hybrid DFT (HSE06) predicts that La6BiPSe4 (C2/m) has a volume of 29.4 Å³/atom.

MACE-MPA-0 (machine-learned potential) predicts that Sn5ZnS3Se3 (R3) (on the lattice of Cd5ZnS3Se3) has a lowest optical phonon at the zone centre (negative if imaginary) of -39.60 cm⁻¹.

hybrid DFT (HSE06) predicts that CdZnSeTe (P3m1) ((0001) in-plane biaxial strain of -1.5%) (remark: without LO-TO splitting) has a highest zone-center phonon of 223 cm-1.

DFT (r2SCAN) gives MgHgS₂ (P-4m2) (-3% uniaxial strain parallel to [100]) a lattice constant c of 5.843 Å, a density of 4.989 g/cm³, a mean distance to the nearest neighbour of 2.470 Å, a shortest distance from S to its first shell of neighbours of 2.437 Å, a longest distance from S to its first shell of neighbours of 2.565 Å and a mean transverse strain of 1.111 %.

DFT (r2SCAN) predicts that AuSnSb₂ (Cmmm) has a density of states within about 0.2 eV of the Fermi level of 0.434 states/eV per atom and a mean Fermi velocity of 9.654 10⁵ m/s.

PET-MAD-S 1.6 (machine-learned potential) predicts that Na₄SrP₂ (R-3m) (remark: without LO-TO splitting) has a highest zone-center phonon of 265 cm-1.

DFT (PBEsol) gives Ba2N2F (C2/c) (+2% biaxial strain in the (001) plane) a volume of 19.7 Å³/atom.

DFT (r2SCAN) gives AlBN₂ (R3m) (under 1.5 GPa pressure) a volume of 8.1 Å³/atom.

DFT (r2SCAN) gives Y3ScPt4 (P4/mmm) a formation energy of -1.29 eV/atom.

HSE12 gives Rb₂TeO₂F₄ (I4/m) a calculated smallest direct gap of 5.853 eV.

DFT (r2SCAN) predicts that beta-Si₃N₄ (-1% uniaxial strain parallel to [0001]) has a calculated smallest direct gap of 5.351 eV. When unstrained Si3N4 (Fd-3m) is measured, the band gap is 4.85 eV (powder, soft X-ray emission and absorption).

DFT (PBEsol) predicts that Cd2SnSiP4 (I-4) (-1.2% biaxial strain in the (110) plane) has a volume of 22.6 Å³/atom.

evGW@r²SCAN predicts that ZrS₂ (R-3m) has a calculated band gap of 2.08 eV. In experiments on ZrS2 (P-3m1), the band gap is 1.82 eV.

HSE12s predicts that Zn₂Si (Fm-3m) has a calculated band gap of 0.00 eV.

r²SCAN+rVV10 predicts that SrPbHf2O6 (Imm2) has an electron effective mass of 0.48 m_e.

DFT (LDA) gives CaInAsO (P63mc) a volume of 20.4 Å³/atom.